rev-vdW-DF2 gives PbGe2C (P3m1, #156) a volume of 20 Å3/atom.
PET-OMat-S+D3(BJ) (machine-learned potential) gives WMo2S4Se2 (Cm, #8) a volume of 18 Å3/atom.
SevenNet-0 (machine-learned potential) gives Hf2NbTiO8 (P-42m, #111) (+1.5% (001) biaxial strain) a volume of 11 Å3/atom.
DFT-r2SCAN predicts that NiAs-type PtSb (+1% (0001) biaxial strain) has a volume of 21 Å3/atom. Measurements on unstrained PtSb (P63/mmc) find a volume of 20.20 Å³/atom (diffraction).
PET-MAD-S 1.6 (machine-learned potential) predicts that Zr6CN5 (P-3m1, #164) has a volume of 12 Å3/atom.
PBE+U predicts that Cs2Li3CrO4 (Ibam, #72) has a volume of 16 Å3/atom.
DFT-PBEsol predicts that Al8AsP3Sb4 (R3m) has a volume of 25 Å3/atom.
DFT-PBEsol gives cubic AgNbO3 a volume of 12 Å3/atom. In experiments on AgNbO3 (Pbcm), the volume is 12.15 Å³/atom (292 K, diffraction).
DFT-r2SCAN predicts that HfZr3 (P-6m2, #187) has a volume of 23 Å3/atom.
DFT-PBE gives WMoO6 (P4/n, #85) (-1.5% uniaxial strain parallel to [100]) a volume of 14 Å3/atom.
DFT-PBEsol gives Zr3SnO8 (R-3) a volume of 11 Å3/atom.
DFT-PBEsol predicts that CuPt-type InGaP2 (1 GPa) has a volume of 22 Å3/atom.
DFT-PBE predicts that fcc Ag has a volume of 18 Å3/atom. In experiments on Ag (Fm-3m), the volume is 17.05 Å³/atom (293 K, diffraction).
DFT-PBEsol predicts that rock-salt LaAs (Fm-3m) (at 2 GPa) has a volume of 28 Å3/atom. In the lab, LaAs (Fm-3m) at ambient pressure shows a volume of 28.72 Å³/atom (diffraction).
PET-OMat-S (machine-learned potential) gives AuTe2I (Pmma, #51) (-2.4% uniaxial strain parallel to [010]) a volume of 32 Å3/atom. In experiments on unstrained AuTe2I (Pmma), the volume is 30.24 Å³/atom (diffraction).
PET-OMat-S (machine-learned potential) predicts that Sb2Al2P3As (Amm2, #38) has a volume of 25 Å3/atom.
DFT-r2SCAN gives Fe4RhCo3 (P4/mmm, #123) a volume of 12 Å3/atom.
DFT-PBE gives Ta5VB4 (P-3m1, #164) a volume of 13 Å3/atom.
DFT-PBE gives Nb6FeCo6Zn16 (Fm-3m, #225) a volume of 14 Å3/atom.
SevenNet-l3i5 (machine-learned potential) predicts that CaCuZrO4 (I4mm, #107) has a volume of 12 Å3/atom.
DFT-PBEsol predicts that Ta2W3CN4 (P-6m2, #187) has a volume of 10 Å3/atom.
PET-OMAD-S (machine-learned potential) gives SnSiO4 (Cmmm, #65) (+2.4% (001) biaxial strain) a volume of 10 Å3/atom.
PET-OMat-S (machine-learned potential) predicts that CuAu-ordered GaAlAs2 (P-4m2) (+2% uniaxial strain along [001]) has a volume of 24 Å3/atom.
DFT-r2SCAN predicts that Ga7InN8 (Cmmm) has a volume of 10 Å3/atom.